{"formula": "Sb4Se3Te3", "sg": "C2/m, No. 12", "case": "sheet, 1 monolayer", "xc": "SCAN", "theoretical minimum direct band gap [eV]": 0.989}
{"formula": "zincblende zinc monosulfide(110) surface", "sg": "F-43m, No. 216", "case": "3.8 Å thick", "xc": "r²SCAN+rVV10", "theoretical minimum direct band gap [eV]": 3.300, "lab value": "bulk ZnS (β, F-43m): band gap 3.6 eV (0 K)"}
{"formula": "magnesium monoxide", "xc": "PBEsol", "theoretical minimum direct band gap [eV]": 4.951, "lab value": "band gap 7.8 eV (magnesia)"}
{"formula": "gold trisulfide(010) surface", "sg": "Fdd2, No. 43", "case": "10.6 Å thick", "xc": "HSE06", "remark": "doubtful: the step to a band edge, which was taken from another method's bands, may not hold here", "theoretical minimum direct band gap [eV]": 1.057}
{"formula": "magnesium zinc oxide MgZn3O4", "sg": "Cm, No. 8", "case": "(010) face, 8.1 Å thick", "xc": "HSE06@PBE", "theoretical minimum direct band gap [eV]": 3.486, "lab value": "Mg0.25Zn0.75O (alloy, wurtzite, P63mc): band gap 3.8 eV (film, 300 K, optical absorption)"}
{"formula": "LiPbOI", "sg": "C2/m, No. 12", "xc": "HSE06@PBE", "theoretical minimum direct band gap [eV]": 3.332}
{"formula": "Mg3SSeTe(11-20) surface", "sg": "P3m1, No. 156", "case": "6.4 Å thick", "xc": "r2SCAN", "theoretical minimum direct band gap [eV]": 2.920}
{"formula": "scandium aluminum nitride ScAlN2", "sg": "P4/mmm, No. 123", "case": "(110) face, 4.3 Å thick", "xc": "HSE06", "theoretical minimum direct band gap [eV]": 2.042}